DFT results

Crystal & Symmetry & Case & Theory & Remark & Result & measured \\
\hline
L12 FePd3 & Pm-3m & - & LDA & - & density of states within about 0.2 eV of the Fermi level 1.134 states/eV per atom; spin polarisation near the Fermi level -55.69 %; largest spin moment on one atom 3.121 μB & ordered moment = 3 μB (for Fe, neutron diffraction) \\
Ti$_2$Pt$_2$Ni$_2$InAl & P$\bar{4}$m2 & under an applied pressure of 3 GPa & PBEsol & - & density of states within about 0.2 eV of the Fermi level 0.792 states/eV per atom & - \\
CsCl-type MnPd & - & ε$_{biax}$ = +2.4% in the (001) plane, all other strains zero & TM & not the ground state & density of states within about 0.2 eV of the Fermi level 0.522 states/eV per atom; spin polarisation near the Fermi level -46.05 %; largest spin moment on one atom 4.001 μB; mean in-plane stress, positive in tension 6.802 GPa & unstrained MnPd (CuAuI type, P4/mmm): ordered moment = 4.4 μB (for Mn, 298 K, neutron diffraction) \\
In3SbP3As & Amm2 & on the lattice of In3GaP3As & GAM & - & density of states within about 0.2 eV of the Fermi level 0.296 states/eV per atom & - \\
GeSnS3Te & P3m1 & -1.5% biaxial strain in the (0001) plane & rev-vdW-DF2 & - & density of states within about 0.2 eV of the Fermi level 0.509 states/eV per atom; mean in-plane stress, positive in tension -0.938 GPa & - \\
Ti$_4$AlGeN$_2$ & P$\bar{6}$m2 & - & PBEsol & - & density of states within about 0.2 eV of the Fermi level 0.442 states/eV per atom; shear modulus (Hill average) 113.5 GPa; Young's modulus (Hill average) 279.7 GPa; elastic constant C11 304.2 GPa; elastic constant C12 98.06 GPa; elastic constant C13 112.5 GPa & - \\
Ba-Ir-Ni-Cu compound BaIrNiCu & R3m & ε$_{biax}$ = +0.8% in the (0001) plane & mBEEF & - & density of states within about 0.2 eV of the Fermi level 0.635 states/eV per atom; energy relative to the unstrained cell 2.362 meV/atom; mean in-plane stress, positive in tension 2.383 GPa & - \\
L12 Ni3Co & Pm-3m & - & r²SCAN+SOC & doubtful: the cells may be in different spin or electronic states, so their differences needn't come from the stated change & density of states within about 0.2 eV of the Fermi level 1.438 states/eV per atom; largest spin moment on one atom 1.985 μB; largest orbital moment on one atom, in size 0.110 μB & Ni3Co (Fm-3m): ordered moment = 1.9 μB (for Co, neutron diffraction) \\
scandium palladium gallium silicide Sc$_3$Pd$_2$Ga$_3$Si & P$\bar{6}$2m & - & PBEsol & doubtful & density of states within about 0.2 eV of the Fermi level 0.380 states/eV per atom & - \\
Au2In2BiSb & P-4m2 & +3% biaxial strain in the (001) plane, other dimensions held & SCAN+rVV10 & - & density of states within about 0.2 eV of the Fermi level 0.337 states/eV per atom; energy relative to the unstrained cell 22.07 meV/atom; mean in-plane stress, positive in tension 4.481 GPa & - \\
HfTi2GaB & P4/mmm & - & PBEsol & - & density of states within about 0.2 eV of the Fermi level 0.622 states/eV per atom; shear modulus (Hill average) 97.84 GPa; Young's modulus (Hill average) 236.9 GPa; elastic constant C11 318.0 GPa; elastic constant C12 49.25 GPa; elastic constant C13 39.22 GPa & - \\
V$_3$WSi$_2$C$_2$ & P3m1 & - & r²SCAN+SOC & - & density of states within about 0.2 eV of the Fermi level 0.557 states/eV per atom & - \\